Calculated properties

[r²SCAN] ScLaInAlO₆ (space group R3, No. 146) (remark: doubtful: it includes the strain energy of another functional's geometry): E_form = -3.17 eV atom⁻¹
[PBE+D3(BJ)+U] zinc blende CuCl (space group F4̄3m, No. 216), zinc-blende starting geometry: atomic volume = 19.2 Å^3/atom [experiment: volume = 19.90 Å³/atom (diffraction)]
[GGA-PBEsol] CaF2-type CoSi₂: a-axis lattice constant = 5.313 angstrom, volumetric mass density = 5.098 g/cm³, average nearest-neighbor distance ⟨d_NN⟩ = 2.301 angstrom, distance from cobalt to the closest atom in its first coordination shell = 2.301 angstrom, longest Co bond length in the first coordination shell = 2.301 angstrom [experiment: a = 5.364 Å (cubic), density = 4.9 g/cm³ (cubic, 298 K)]
[PET-OMAD-S (machine-learned potential)] TaMoN (space group R3m): G_Hill = 101.1 GPa, modulus of elasticity (Hill average) = 272.0 GPa, elastic constant C11 = 413.5 GPa, elastic constant C12 = 205.5 GPa, elastic constant C13 = 233.1 GPa, elastic constant C33 = 465.4 GPa
[RPBE] SrHfO₃ (space group P6₃/mmc, No. 194): average electron effective mass = 0.59 m_e
[rVV10] InGa₃Te₄ (space group P3m1, No. 156): a-axis lattice constant = 4.238 angstrom, volumetric mass density = 5.263 g/cm³, average nearest-neighbor distance ⟨d_NN⟩ = 2.673 angstrom, longest In bond length in the first coordination shell = 2.863 angstrom
[revPBE] GeSi₂N₄ (space group P2₁/m, No. 11), uniaxially strained by +0.8% along [010]: calculated direct band gap = 3.947 eV
[GW (G0W0 from PBE)] cubic Na₃SbSe₄ (space group I4̄3m, No. 217), (001)-plane biaxial strain: +2.4%: calculated direct band gap = 2.138 eV